DFT results

## V2ClF2Br3, 2D slab
PBE results
remark: doubtful: the cell and its end members may not have kept one structure
mixing energy relative to isostructural V2Cl3Br3 and V2F3Br3 sheets: -13.06 meV atom⁻¹

## ZnSiAsSb, slab model of the (11-20) surface, about 8 Å thick (on the ordered crystal's own axes), with P for the outermost As
PW91 results
calculated minimum direct band gap: 0.651 eV

## HfSnS2Se2 (P2/m)
PET-OMAD-S+D3(BJ) (machine-learned potential) results
lowest zone-centre optic mode frequency (negative when imaginary): 57.15 cm^-1

## ordered Sn0.5Ge0.5 (R-3m, no. 166)
PW91 results
remark: doubtful
DOS within ~0.2 eV of E_F: 0.045 states/eV per atom

## In2Te5 (Cmc21, no. 36), 2D slab, 2 layers
LDA results
energy of cleavage: 0.29 J/m2

## cubic CuSe2
MACE-MPA-0 (machine-learned potential) results
V/N: 19.7 Å³ per atom
measured: CuSe2 (Pnnm): volume = 19.43 Å³/atom (diffraction)

## PtNiAl3 (P3m1), (11-20) surface, 8.2 Å film
SevenNet-0 (machine-learned potential) results
surface energy σ: 1.10 J/m2

## Na2HCl, slab model of the (11-20) surface, about 7 Å thick ({110} on the underlying cubic axes)
PBE results
valence band maximum below the vacuum level: 4.83 eV

## ordered FeTe1.75S0.25 (R3, no. 146)
PBE results
E_form: -0.14 eV per atom

## Zr2CS MAX phase, Se_S center, 1 in 8
LDA results
remark: doubtful: it includes the strain energy of another functional's geometry
energy of substitution: 1.03 eV

## Ba2AgSi3 (Fddd, no. 70), As_Si center (site 2 of 2), 1 in 12
PBE results
energy of substitution: -0.61 eV

## PtNi4 (C2/m, no. 12), (100) surface plane, 7.2 Å film
PBEsol results
surface energy σ: 2.31 J/m2

## Bi2SnGeO7 (Imma)
PBE results
harmonic average of the effective mass of holes over crystal directions: 1.836 m_e

## IrPt3Al6 (P3m1, no. 156)
PBEsol results
lattice parameter along the a axis: 4.183 Å
cell length c: 10.40 Å

## CoNi3Si4 (Pm, no. 6), Mn_Co center, under +2% of biaxial strain in the (100) plane (on the ordered crystal's own axes), 1 in 4
PBEsol results
energy of substitution: 0.68 eV

## InAlPSb (Pm)
PBE results
E_form: -0.20 eV per atom

## PtAu (R-3m, no. 166)
EAM (force field) results
V/N: 17.1 Å³ per atom

## La2FeO2S2 (C2/m, no. 12), (010) surface plane, 5.8 Å film
PBE results
magnetic moment per atom: 0.54 μ_B/atom

## ordered W0.5Mo0.5Ge0.5Si1.5 (Amm2, no. 38), neutral Mo_Ge center, 36-atom cell, from the pure elements
PET-OMat-S (machine-learned potential) results
formation energy E_f: 1.73 eV

## Na2LaLuO4 (I-4m2, no. 119)
PBEsol results
average electron effective mass: 0.40 m_e

## rhombohedral KNbO3, neutral Vac_O center, 35-atom cell, from the pure elements
PBE results
formation energy E_f: 4.72 eV

## ordered Hf0.5Ti0.5Si (P21/m, no. 11), (010) surface plane, 9.2 Å film
r²SCAN results
DOS within ~0.2 eV of E_F: 0.410 states/eV per atom

## ZrSe3 (P21/m, no. 11), 2D slab, 2 layers
r2SCAN+D3(BJ) results
conduction band minimum below the vacuum level: 4.92 eV

## GeSi2 (C2/c), (001) surface, 16.2 Å film, hydrogen-capped
AM05 results
conduction band minimum below the vacuum level: 3.62 eV